First-principles data

formula & space group & system & method & remark & result & measured \\
\hline
Cr$_3$KO$_6$ & P2/m, no. 10 & - & r2SCAN+U & - & magnetic moment 0.70 μB/atom & - \\
hexagonal TiBaS$_3$ & P6$_3$/mmc, no. 194 & - & r2SCAN+rVV10 & - & volume 22.8 Å³/atom & volume 22.92 Å³/atom (diffraction) \\
SnCaS$_2$ & P4/nmm, no. 129 & - & r2SCAN+rVV10 & - & density 3.90 g/cm³; energy above competing phases 63 meV/atom; cohesive energy 4.40 eV/atom & - \\
Sr3Ni2O6 & R-3c & - & hybrid DFT (HSE06) & - & computed least direct gap 3.03 eV; density 5.68 g/cm³ & - \\
GaCdGd & P-62m, no. 189 & - & DFT (r2SCAN) & - & density 8.36 g/cm³; energy above competing phases -12 meV/atom; cohesive energy 3.21 eV/atom; states at Fermi level 0.14 per eV per atom & - \\
AuNa$_2$As & Cmcm, no. 63 & - & DFT (r2SCAN) & - & computed band gap 0.59 eV & - \\
CuScS2 & P3m1 & - & vdW-DF3-opt2 & - & volume 17.9 Å³/atom & volume 18.40 Å³/atom (diffraction) \\
TcTi$_2$O$_6$ & Imm2, no. 44 & - & r2SCAN+U & - & density 4.54 g/cm³; energy above competing phases 61 meV/atom & - \\
Fe$_3$GeTe$_2$ & P6$_3$/mmc, no. 194 & - & DFT (PBE) & - & formation energy -0.12 eV/atom & - \\
TaLu$_3$O$_4$N$_2$ & P2$_1$/c, no. 14 & - & hybrid DFT (HSE06) & - & formation energy -2.73 eV/atom & - \\
MoSrSiO$_5$ & C2/c, no. 15 & - & r2SCAN+U & - & largest atomic moment 1.07 μB; magnetisation 0.00 T; lead of parallel spins over the best other order -3 meV per magnetic atom & - \\
NaSe & P-62m, no. 189 & - & hybrid DFT (HSE06) & - & computed band gap 0.98 eV & - \\
AuTeBr8 & P-1 & compare: elements & DFT (PBE) & - & volume in PBE 42.99 Å³ per atom; formation energy in PBE -0.267 eV per atom & volume 33.77 Å³/atom (diffraction) \\
CoAgCs$_2$Br$_6$ & Fm-3m, no. 225 & - & r2SCAN+rVV10 & - & magnetic moment 0.00 μB/atom & - \\
Pb$_2$TlRbS$_3$ & P-1, no. 2 & - & r2SCAN+rVV10 & - & formation energy -0.72 eV/atom & - \\
FeCl$_3$ & Pnnm, no. 58 & - & r2SCAN+U+rVV10 & - & largest atomic moment 4.01 μB; magnetisation 0.00 T; lead of parallel spins over the best other order -87.1 meV per magnetic atom & FeCl3 (R-3): ordered moment 4.3 μB (for Fe, 4.2 K) \\
Nb$_2$Ag$_5$KO$_8$ & P-4, no. 81 & - & DFT (r2SCAN) & - & volume 16.9 Å³/atom & - \\
AlBiO$_3$ & R3m, no. 160 & - & HSE06+D3 & - & volume 10.8 Å³/atom & - \\
Co6NiRhH2 & Fm-3m & - & DFT (r2SCAN) & - & magnetic moment 1.19 μB/atom & - \\
PbTl$_3$F$_5$ & P4/nmm, no. 129 & - & DD-r2SCANH with spin-orbit coupling & - & computed band gap 4.59 eV & - \\
TiCuF$_4$ & P2$_1$/c, no. 14 & - & r2SCAN+rVV10 & the magnetic order is undecided & largest atomic moment 0.71 μB; magnetisation 0.16 T; lead of parallel spins over the best other order 0.0 meV per magnetic atom & - \\
Fe$_4$K$_2$O$_7$ & P-31m, no. 162 & - & DFT (PBE) & - & magnetic moment 0.00 μB/atom & - \\
ErBaAgS$_3$ & C2/m, no. 12 & - & DFT (r2SCAN) & 4f moments left out & magnetic moment 0.00 μB/atom & - \\
KCl & F-43m & - & DFT (PBE) & - & volume 44.2 Å³/atom & KCl (Fm-3m): volume 30.94 Å³/atom (diffraction) \\
MoLiRb$_2$Cl$_6$ & R3, no. 146 & - & PBEsol+U & - & electronic permittivity 3.02; lowest optical vibration at Γ 25 cm⁻¹; highest vibration at Γ, with the longitudinal shift 376 cm⁻¹ & - \\
FeCo$_2$NiSe$_4$ & I-42m, no. 121 & - & DFT (r2SCAN) & - & magnetic moment 0.25 μB/atom & - \\
Ni$_3$Sc$_2$As & P6$_3$/mmc, no. 194 & - & DFT (PBE) & - & volume 14.3 Å³/atom & - \\
half-Heusler SnPtZr & - & - & DFT (PBE) & - & magnetic moment 0.00 μB/atom & - \\
Co$_7$Ta$_6$ mu phase & - & - & DFT (PBE) & - & largest atomic moment 0.54 μB; magnetisation 0.00 T; size of the spin polarisation at Fermi level 0.0 %; lead of parallel spins over the best other order -2 meV per magnetic atom & - \\
Ta$_4$Rb$_2$O$_{11}$ & P-3m1, no. 164 & - & DFT (r2SCAN) & - & computed band gap 3.32 eV & - \\
LaB$_3$O$_6$ & R3, no. 146 & - & hybrid DFT (HSE06) & - & formation energy -2.86 eV/atom & - \\
RbMn4As3 & P4/mmm & - & DFT (PBE) & - & largest atomic moment 3.41 μB; magnetisation 0.00 T; size of the spin polarisation at Fermi level 0.0 %; lead of parallel spins over the best other order -99 meV per magnetic atom & - \\